DFT results

With PBE+U, we obtain for Y4Cr3O12 [R-3] an energy of formation of -3.02 eV per atom.
With PET-OMat-S (machine-learned potential), we obtain for GaCaLi [P-6m2] (ε<sub>biax</sub> = -0.8% in the (0001) plane) an energy relative to the unstrained cell of 0.597 meV/atom and a mean in-plane stress, positive in tension of -0.483 GPa.
Calculations on CrCsP<sub>2</sub>Se<sub>7</sub> [C2] (under uniaxial strain of +1% in the [100] direction, other dimensions fixed) with GGA-PBEsol yield a net moment of 0.27 μB per atom.
Calculations on ordered Mg<sub>0.25</sub>Zn<sub>0.75</sub>O [Pmm2] (+1.6% strain applied along the [100] axis) with GGA-PBE yield a lattice constant a of 3.326 Å, a lattice constant b of 6.545 Å, a lattice constant c of 4.536 Å, a density of 4.784 g/cm³, a mean distance to the nearest neighbour of 1.996 Å and a shortest distance from Zn to its first shell of neighbours of 1.998 Å.
Calculations on Ga<sub>4</sub>PAsSb<sub>2</sub> [P1] (Cm ordering, 54% unlike pairs) with LDA yield an energy relative to the Cm order with 46% unlike pairs of -23.10 meV/atom.
With PET-OMAD-S (machine-learned potential), we obtain for CoNi3Si4 [R3] (+1.5% biaxial strain in the (0001) plane) a volume of 11.1 Å³ per atom.
Calculations on V<sub>3</sub>Ti<sub>2</sub>HfN<sub>6</sub> [C2/m] (under uniaxial strain of +2% in the [001] direction, other dimensions fixed) with LDA yield a density of states within about 0.4 eV of the Fermi level of 0.580 states/eV per atom.
With GGA-PBE, we obtain for InBAsSb [Pmm2] a density of states within about 0.2 eV of the Fermi level of 0.478 states/eV per atom and a mean Fermi velocity of 6.308 10⁵ m/s.
Calculations on ordered LiCl<sub>0.8</sub>Br<sub>0.2</sub> [Immm] with GGA-PBEsol yield a volume of 16.9 Å³ per atom.
Calculations on TaPI [P-6m2] (P-6m2 ordering, 35% unlike pairs) with PET-MAD-S 1.6 (machine-learned potential) (remark: doubtful: it includes the strain energy of another functional's geometry) yield an energy relative to the P-6m2 order with 30% unlike pairs of -102.2 meV/atom.
With GGA-PBEsol, we obtain for L12 Fe3Ni [Pm-3m] (+1% uniaxial strain along [001], other dimensions held) a net moment of 1.55 μB per atom.
Calculations on CuInSe2 [P3m1] (+2% biaxial strain in the (0001) plane, other dimensions held) with GGA-PBEsol (remark: without LO-TO splitting) yield a top optical phonon of 217 cm⁻¹. In the lab, unstrained CuInSe2 (I-42d) shows a highest zone-centre phonon of 212 cm⁻¹ (unpolarised far-infrared reflectivity).